First-principles data

Q: What does HSEsol give for a neutral missing Zr atom (site 1 of 2) in ordered Zr₀.₇₅Ti₀.₂₅N (I4/mmm, #139) (32 atoms/cell)?
A: The average DOS within approximately ±0.4 eV of the Fermi level is 0.269 states/eV per atom.

Q: What does r2SCAN meta-GGA give for Na₂Se₄SiZn (I4̄, #82) (remark: doubtful: it includes the strain energy of another functional's geometry)?
A: The formation energy is -0.95 eV/atom.

Q: What does HSE06 hybrid DFT give for the (001) face of Ca₈Mg₂Rh (C2/m, #12) (film 6.7 angstroms in thickness)?
A: The average DOS within approximately ±0.2 eV of the Fermi level is 0.768 states/eV per atom.

Q: What does HSE06 hybrid DFT give for the (110) surface of vacancy-ordered double perovskite Rb2PdBr6 (Fm-3m) (3.6 Å film)?
A: The calculated electronic band gap is 2.23 eV.

Task: estimate the PBEsol+DMFT result for Ir substituting for Pt in L10 CoPt (P4/mmm) (6.25% Ir).
Answer: long-time d-shell moment in the paramagnet (maximum over sites) 1.187 Bohr magnetons and maximum instantaneous local moment of a d shell 1.772 Bohr magnetons

Q: What does BEEF-vdW give for the (101̄1) face of Cu₂Ir₃ (R3̄m, #166) (film 9.2 angstroms in thickness)?
A: The WF is 5.26 eV.

Q: What does DFT-LDA give for the (010) face of Au₈CuGe₂ (C2/m, #12) (film 16.0 angstroms in thickness)?
A: The average DOS within approximately ±0.2 eV of the Fermi level is 0.276 states/eV per atom.

Q: What does PBEsol+D3(BJ) give for a two-dimensional structure of Ga₆SSe₃Te₂ (Cm, #8) (2-layer stack) (remark: doubtful)?
A: The E_vac − E_VBM is 5.38 eV.

Task: estimate the r2SCAN meta-GGA result for the (100) face of Au₄GaHf (Cmmm, #65) (film 7.3 angstroms in thickness).
Answer: WF 4.77 eV

Task: estimate the HSE06 hybrid DFT result for the (101) surface of Zr4NbGa3 (I4/mcm) (9.4 Å film).
Answer: calculated electronic band gap 0.00 eV

Task: estimate the PET-OMAD-S (machine-learned potential) result for B₃BaLiN₆Sr₃ (R3̄m, #166).
Answer: GH 51.18 GPa, polycrystalline Young's modulus (Hill) 124.9 GPa, highest Gamma-point phonon wavenumber of the calculated cell 1661 1/cm, VRH Poisson's ratio 0.220, longitudinal acoustic velocity (polycrystalline average) 5.854 km s⁻¹ and shear sound speed (polycrystalline) 3.506 km s⁻¹

Task: estimate the HSE06 hybrid DFT result for a neutral missing Te atom in Se₆TaTe₂W₃ (P6̄m2, #187) (36 atoms/cell).
Answer: average DOS within approximately ±0.4 eV of the Fermi level 0.182 states/eV per atom

Task: estimate the r2SCAN meta-GGA result for the (101̄1) face of Sn₄Ti₆Y (R3̄m, #166) (film 4.8 angstroms in thickness).
Answer: surface energy 1.52 J/m²

Q: What does r2SCAN meta-GGA give for the (010) face of BPd₂ (Pnnm, #58) (film 5.1 angstroms in thickness)?
A: The WF is 4.67 eV.

Task: estimate the r2SCAN+SOC result for the (001) surface of MnIr4 (I4/m) (3.8 Å film) (remark: not the ground state).
Answer: maximum site-projected spin moment 4.234 Bohr magnetons and largest orbital moment magnitude on any atom 0.043 Bohr magnetons

Task: estimate the r2SCAN meta-GGA result for Mg incorporated on the Si sublattice in Co₃Si (P6₃/mmc, #194) (substitution level 1/6).
Answer: energy of substitution 0.05 eV

Q: What does MN15 give for a neutral Na-on-La antisite defect in LaNaS₄Sr₂ (P2/m, #10) (32 atoms/cell)?
A: The calculated HOMO-LUMO energy gap ΔEHL is 0.000 eV.

Task: estimate the DFT (PBEsol) result for AlCuZn₂ (Pmmn, #59).
Answer: average DOS within approximately ±0.2 eV of the Fermi level 0.213 states/eV per atom

Q: What does EAM (force field) give for Co₃Fe₃Ni₂Pt₂ (P4mm, #99) (remark: doubtful: it relaxed to a cell whose proportions differ from the given one's by over 8%)?
A: The GH is 57.94 GPa, the polycrystalline Young's modulus (Hill) is 158.5 GPa, the elastic constant C11 is 236.5 GPa, the elastic constant C12 is 188.3 GPa, the elastic constant C13 is 186.8 GPa and the elastic constant C33 is 208.1 GPa.

Q: What does r2SCAN meta-GGA give for Ge incorporated on the Al sublattice in AlCo₂Fe (Fm3̄m, #225) (substitution level 1/8)?
A: The energy of substitution is 0.47 eV.

Q: What does rev-vdW-DF2 give for the (11-20) surface of LaAuZnAs2 (P3m1) (8.6 Å film)?
A: The E_vac − E_VBM is 4.10 eV.

Q: What does r2SCAN meta-GGA give for Ba incorporated on the La sublattice in AlGe₃La₂Pt₄ (P4̄m2, #115) (substitution level 1/8)?
A: The lattice constant a is 4.371 Å, the cell parameter along the c axis is 10.24 Å, the average distance from the impurity site to the 16 nearest atoms is 3.382 Å and the atomic volume change ΔΩ/Ω0 is 0.861 %.

Task: estimate the PET-OMAD-S (machine-learned potential) result for As incorporated on the Cu sublattice in velikite (Cu₂HgS₄Sn) (substitution level 1/8).
Answer: energy of substitution 2.22 eV

Q: What does PET-OMAD-S (machine-learned potential) give for HfMoZnZr (F4̄3m, #216)?
A: The longitudinal acoustic velocity (polycrystalline average) is 4.408 km s⁻¹, the shear sound speed (polycrystalline) is 2.079 km s⁻¹ and the Debye temperature from elastic wave velocities is 267.2 K.

Task: estimate the r2SCAN meta-GGA result for As substituting for Rh in CrRh3 (Pm-3m) (1 in 24) (remark: doubtful: a reported test of magnetic order or of stability may not show what is said of it).
Answer: energy of substitution -0.62 eV

Q: What does r2SCAN meta-GGA give for Cs2Cu3HfF12 (R-3m) (remark: not the ground state)?
A: The lattice constant a is 7.129 Å and the cell parameter along the c axis is 20.51 Å.
When it is measured, a = 7.163, c = 20.49 Å (295 K).

Task: estimate the HSE06 hybrid DFT result for Si substituting for P (site 4 of 6) in GaAl2P3 (Pm) (1 in 12).
Answer: calculated largest spacing between adjacent energy levels near the Fermi level 1.544 eV and calculated HOMO-LUMO energy gap ΔEHL 0.000 eV

Q: What does DFT (PBEsol) give for C₄CoRuSc₂ (P4̄m2, #115)?
A: The average volume per atom is 10.7 Å^3/atom.

Q: What does PET-OMat-S (machine-learned potential) give for a neutral Ru-on-Zn antisite in RuPdZnGa (F-43m) (32-atom cell, from the pure elements)?
A: The E_form is 1.76 eV.

Q: What does r2SCAN meta-GGA give for the (100) surface of W2Mo (I4/mmm) (11.0 Å film)?
A: The surface energy is 4.10 J/m².

Task: estimate the HSE06 hybrid DFT result for Cu incorporated on the Au sublattice in AuInNi₂ (P4/mmm, #123) (substitution level 1/8).
Answer: energy of substitution 0.22 eV

Q: What does PBEsol+D3(BJ) give for a neutral Se interstitial in ordered Sn₀.₈Ge₀.₂S₀.₂Se₁.₈ (P1, #1) (30-atom host supercell, chemical potentials taken from the elemental phases) (remark: doubtful: it includes the strain energy of another functional's geometry)?
A: The E_form is 0.34 eV.